{"formula": "willemite-II N4Si3", "case": "under uniaxial strain of -2.4% in the [111] direction", "xc": "PBE", "remark": "doubtful", "directional harmonic mean hole mass ⟨1/m_h*⟩⁻¹ [m_0]": 1.248, "strain energy per atom [meV atom⁻¹]": 9.058}
{"formula": "CaO6SrTi2", "sg": "P4mm", "xc": "PBEsol", "remark": "doubtful", "conduction-band effective mass [m_0]": 0.59}
{"formula": "BrCl2CsPb perovskite", "sg": "P4/mmm", "xc": "PBE", "directional harmonic mean hole mass ⟨1/m_h*⟩⁻¹ [m_0]": 0.192}
{"formula": "CuInP2Se6", "case": "2D sheet", "xc": "PBEsol", "calculated electronic band gap [eV]": 0.58}
{"formula": "PtS4Zr", "sg": "P2/m", "case": "biaxially strained by -4.5% in the (100) plane", "xc": "PBE0@PBE", "calculated electronic band gap [eV]": 1.34}
{"formula": "CdS4Zn3", "sg": "P3m1", "case": "biaxially strained by -0.75% in the (10-10) plane", "xc": "PET-MAD-S 1.6+D3(BJ) (machine-learned potential)", "volume per atom [Å³/atom]": 20.5}
{"formula": "kesterite Cu2MgS4Sn", "case": "uniaxially strained by +1.5% along [001], zero transverse strain", "xc": "PBEsol", "average nearest-neighbor distance [Å]": 2.337, "shortest Sn–neighbor distance in the first coordination shell [Å]": 2.450, "longest Sn–X distance (X = first-shell neighbor) [Å]": 2.450}
{"formula": "rutile-type IrO2", "case": "under uniaxial strain of -1% in the [110] direction", "xc": "r2SCAN", "mean density of states in a window of roughly ±0.2 eV centred on E_F [states/eV per atom]": 0.472, "strain energy per atom [meV atom⁻¹]": 1.647, "tension-positive uniaxial stress [GPa]": -4.995}
{"formula": "M'-O4TaY", "case": "biaxially strained by -0.75% in the (001) plane", "xc": "HSE06", "calculated minimum vertical band gap [eV]": 6.020, "lab value": "unstrained O4TaY (C2/c): band gap 5.0 eV (transmittance)"}
{"formula": "C5Mo2Si2Ti", "sg": "R3m", "case": "under uniaxial strain of +3% in the [1-100] direction", "xc": "PBE", "average transverse strain [%]": -0.813}
{"formula": "CGeLi4S6", "sg": "Cm", "xc": "PBE", "volume per atom [Å³/atom]": 20.4}
{"formula": "C4Hf3Ta3", "sg": "P3m1", "xc": "revPBE", "remark": "doubtful: it includes the strain energy of another functional's geometry", "enthalpy of formation [eV per atom]": -0.56}